First-principles data

PBEsol+DMFT at 600 K with a fixed double counting predicts that Hf2MnCo in Fm-3m, cubic (double counting: fixed, bands: pbesol, kelvin: 600) has a spectral weight on magnetic ions normalised to the total at the poorer edge of the DMFT energy gap, assigned 0 if there is no gap or a broad band sets it of 0.00 %.
DFT-r2SCAN predicts that Ca2Al5F19 in C2/m, monoclinic has a net magnetic moment μ of 0.0 μ_B/atom.
DFT-r2SCAN predicts that HfO2 in Pca2_1, orthorhombic has a theoretical band-gap energy of 4.9 eV. Measurements on HfO2 (monoclinic, P21/c) find a band gap of 6.0 eV (approximate).
DFT-r2SCAN predicts that CeFe2BeB5 in Imm2, orthorhombic has a theoretical band-gap energy of 0.0 eV.
DFT-HSE06 gives Hf2Sn4Nb2O13 in C2, monoclinic a theoretical band-gap energy of 2.4 eV.
AMSET (on r2SCAN's bands) predicts that Zn3InAsTe3 in Pmm2 (light: sun, lifetime: 1, gap: HSE06, bands: semilocal) has an electron mobility in the cell of 1055.2 cm2/V·s and a hole mobility in the cell of 96.1 cm2/V·s.
DFT-r2SCAN predicts that Co23Ni3 in P-43m has an average volume per atom of 11 Å3/atom.
r2SCAN+rVV10 gives HoMnPS in Pnma, orthorhombic an average volume per atom of 22 Å3/atom.
DFT-r2SCAN gives the (31-1) facet of Ti2Mo2C3 in C2/m, monoclinic an electron work function of 4.0 eV.
DFT-r2SCAN gives Ru2FeSi in Fm-3m an average volume per atom of 13 Å3/atom.
DFT-r2SCAN gives MnNiAs in F-43m, cubic a theoretical density of 7.10 g/cc, a decomposition energy ΔEd (compound minus competing phases) of -11 meV atom⁻¹, a cohesive energy Ec of 4.00 eV/atom and an electronic DOS g(EF) of 0.29 per eV per atom.
DFT-r2SCAN predicts that Li2Co2Rh2Ga5 in Cmcm has a rigidity modulus of 45 GPa and a Young's modulus of elasticity of 121 GPa.
DFT-r2SCAN gives YVO3 in Pnma a formation energy per atom of -3.3 eV/atom.
r2SCAN+rVV10 predicts that the (102) facet of HgCdSe2 in I-42d, tetragonal has an E_surf of 0.4 J m⁻².
DFT-r2SCAN predicts that the (051) surface of Rb2TlBi2F10 in Pmmm has an E_surf of 0.2 J m⁻².
r2SCAN+U gives Mg3Mo2O6 in C2/m a B0 of 148 GPa.
a Pourbaix diagram (r2SCAN+U, with tabulated energies of ions and oxides) predicts that Hg2Mn3O8 in C2/m has a maximum percentage of non-O, non-H atoms lost to dissolution or gas evolution at pH 14 from 0.6 to 1.5 V of 100 %, a Pilling–Bedworth ratio for the O-containing solids formed at the material's least stable point from 0.6 to 1.5 V at pH 14 of 0.70 and a highest energy above the Pourbaix hull at pH 14 for potentials from 0.6 to 1.5 V of 0.20 eV/atom.
DFT-r2SCAN gives the (111) facet of AlSiAsTe in F-43m, cubic (remark: may be polar) an E_surf of 0.2 J m⁻².
DFT-r2SCAN predicts that the (101) surface of Ba3NbO6 in P1 (remark: may be polar) has an E_surf of 0.7 J m⁻².
r2SCAN+rVV10 gives Li5AsH2 in Cmmm a theoretical density of 1.98 g/cc, a decomposition energy ΔEd (compound minus competing phases) of 54 meV atom⁻¹ and a cohesive energy Ec of 2.57 eV/atom.
G0W0 with spin-orbit coupling predicts that γ-In2Se3 in P6_1, hexagonal has a theoretical band-gap energy of 2.2 eV. As measured, it has a band gap of 2.0 eV (γ, approximate).
DD-r2SCANH with spin-orbit coupling gives LuAlO2F2 in C2/c a theoretical band-gap energy of 9.0 eV.
r2SCAN+rVV10 gives Mo3S7 in Cmcm an average volume per atom of 20 Å3/atom.
r2SCAN+rVV10 predicts that Ga2RuOS2 in Cm, monoclinic has a theoretical band-gap energy of 0.0 eV.
DFT-r2SCAN gives Nd4Sb2O in I4/mmm, tetragonal a theoretical density of 7.29 g/cc and an electronic DOS g(EF) of 0.519 per eV per atom.
DFT-r2SCAN predicts that PON in C2, monoclinic has a theoretical band-gap energy of 3.9 eV.
DFT-r2SCAN predicts that Li5BiO in P4/mmm, tetragonal has an average volume per atom of 17 Å3/atom.
DFT-r2SCAN gives NdHfAl2 in P6_3/mmc, hexagonal (remark: 4f moments left out; the magnetic order is undecided) a net magnetic moment μ of 0.1 μ_B/atom.
PBEsol+DMFT at 600 K with U = 3.5 eV predicts that VSi17N24 in Pm (u: 3.5, double counting: following, bands: pbesol, kelvin: 600) has a spectral weight on magnetic ions normalised to the total at the poorer edge of the DMFT energy gap, assigned 0 if there is no gap or a broad band sets it of 0.00 %.
DFT-r2SCAN predicts that Al4Ge3 in Amm2, orthorhombic has a net magnetic moment μ of 0.0 μ_B/atom.
r2SCAN+rVV10 predicts that TbInSb2 in P3m1, trigonal has a decomposition energy ΔEd (compound minus competing phases) of 30 meV atom⁻¹ and an electronic DOS g(EF) of 0.07 per eV per atom.
PBEsol+DMFT at 600 K, paramagnetic predicts that Fe4O7 in C2/c, monoclinic (double counting: following, bands: pbesol, kelvin: 600) has a DMFT band gap in the paramagnetic phase of 1.0 eV, a largest PM-state long-lived site magnetic moment along one axis calculated with DMFT of 4.65 Bohr magnetons and a largest single-axis instantaneous local moment from dynamical mean-field theory of 4.68 Bohr magnetons.